{"compound": "Ga7B3", "space_group": "Im-3", "method": "r²SCAN", "net magnetization [μB per atom]": 0.00}
{"compound": "SnGe2Sb", "space_group": "P21/m", "method": "r2SCAN+rVV10", "net magnetization [μB per atom]": 0.00}
{"compound": "LiBeSc5V2N8", "space_group": "P3m1", "method": "r²SCAN", "average volume per atom [Å3/atom]": 10.0}
{"compound": "NaFe3Ni4Sb4", "space_group": "P-43m", "method": "r²SCAN", "computed VBM–CBM gap [eV]": 0.00}
{"compound": "Mg3ZrB6O14(021) slab", "space_group": "Cm", "method": "r²SCAN", "surface formation energy [J/m²]": 1.31}
{"compound": "InNbO3", "space_group": "Cc", "method": "r²SCAN", "D_calc [g/cc]": 5.64, "decomposition energy ΔE_d (compound minus competing phases) [meV atom⁻¹]": 52, "E_coh per atom [eV atom⁻¹]": 5.77}
{"compound": "CuMgSiO4", "space_group": "P4_2/m", "method": "r2SCAN+U", "net magnetization [μB per atom]": 0.14}
{"compound": "hcp FeH", "space_group": "P63/mmc", "method": "r²SCAN", "average volume per atom [Å3/atom]": 6.8}
{"compound": "RuO(NO3)2", "space_group": "P4bm", "method": "r2SCAN+rVV10", "E_f [eV atom⁻¹]": -0.53}
{"compound": "Sr2RuO5", "space_group": "C2/c", "method": "HSE", "average volume per atom [Å3/atom]": 13.3}
{"compound": "PdZrO3", "space_group": "P2_1/m", "method": "r²SCAN", "net magnetization [μB per atom]": 0.00}
{"compound": "ordered CdTe0.25Se0.25S0.5", "space_group": "I-42m", "method": "r2SCAN+rVV10", "D_calc [g/cc]": 5.33, "decomposition energy ΔE_d (compound minus competing phases) [meV atom⁻¹]": 24, "E_coh per atom [eV atom⁻¹]": 2.76}
{"compound": "Zn3(PO4)2", "space_group": "Aea2", "experiment": "Zn3(PO4)2 (C2/c): volume = 12.80 Å³/atom (diffraction)", "method": "r²SCAN", "average volume per atom [Å3/atom]": 11.8}
{"compound": "Ca2PbSnTeSe3", "space_group": "Cm", "method": "r2SCAN+rVV10", "D_calc [g/cc]": 5.54, "decomposition energy ΔE_d (compound minus competing phases) [meV atom⁻¹]": 111, "E_coh per atom [eV atom⁻¹]": 4.00}
{"compound": "MnTaNb2S6", "space_group": "Cmc21", "method": "r2SCAN+rVV10", "average volume per atom [Å3/atom]": 19.5}
{"compound": "RhPdCu2", "space_group": "Fm-3m", "method": "r²SCAN", "compression modulus [GPa]": 191}
{"compound": "VSe5", "space_group": "C222_1", "method": "r2SCAN+rVV10", "D_calc [g/cc]": 4.93, "E_coh per atom [eV atom⁻¹]": 3.41}
{"compound": "ZrVSi", "space_group": "P4/nmm", "method": "r²SCAN", "D_calc [g/cc]": 5.78, "E_coh per atom [eV atom⁻¹]": 5.82, "N(E_F) [per eV per atom]": 0.431}
{"compound": "ZrNbMoS5", "space_group": "Cmc2_1", "method": "r2SCAN+rVV10", "computed VBM–CBM gap [eV]": 0.14}
{"compound": "ordered In0.25Ga0.75N", "space_group": "Pmn2_1", "method": "r²SCAN", "D_calc [g/cc]": 6.41, "decomposition energy ΔE_d (compound minus competing phases) [meV atom⁻¹]": 19, "E_coh per atom [eV atom⁻¹]": 4.26}
{"compound": "CSb7", "space_group": "P2/m", "method": "r2SCAN+rVV10", "D_calc [g/cc]": 6.37, "decomposition energy ΔE_d (compound minus competing phases) [meV atom⁻¹]": 86, "E_coh per atom [eV atom⁻¹]": 3.32, "N(E_F) [per eV per atom]": 0.07}
{"compound": "MgVMo3N6", "space_group": "P6_322", "method": "GGA-PBEsol", "shear modulus of elasticity [GPa]": 172, "Young's modulus of elasticity [GPa]": 423}
{"compound": "Cd4O3Te", "space_group": "P-43m", "method": "r²SCAN", "average volume per atom [Å3/atom]": 19.9}
{"compound": "Ca6TcO8", "space_group": "Fm-3m", "method": "r²SCAN", "E_f [eV atom⁻¹]": -2.95}
{"compound": "Pb2HgF6", "space_group": "Cmce", "method": "HSE", "computed VBM–CBM gap [eV]": 4.10}
{"compound": "FeGa3", "space_group": "P4_2/mnm", "experiment": "volume = 16.12 Å³/atom (diffraction)", "method": "r²SCAN", "average volume per atom [Å3/atom]": 15.5}
{"compound": "BaInAlSi", "space_group": "Ibca", "method": "r²SCAN", "net magnetization [μB per atom]": 0.00}
{"compound": "Ru2MnAl(111) slab", "space_group": "Fm-3m", "method": "r²SCAN", "surface formation energy [J/m²]": 3.05}
{"compound": "LiSr2FeN2", "space_group": "P4_2/mmc", "method": "r²SCAN", "compression modulus [GPa]": 65}
{"compound": "SrCuC", "space_group": "P4_2/mmc", "method": "the learned potential PET-MAD, at its own relaxed structure and not DFT's", "MLIP-relaxed volume [Å3/atom]": 18.78, "formation energy ΔE_f with structures relaxed and evaluated by a machine-learned interatomic potential [eV atom⁻¹]": 0.270, "energy relative to competing phases from a machine-learning potential at its own optimized geometries [meV atom⁻¹]": 405}
{"compound": "Hf3GeC2", "space_group": "R-3m", "method": "r²SCAN", "shear modulus of elasticity [GPa]": 129, "Young's modulus of elasticity [GPa]": 314}
{"compound": "Ag3ScZrTe5", "space_group": "C2/m", "method": "r²SCAN", "E_f [eV atom⁻¹]": -0.72}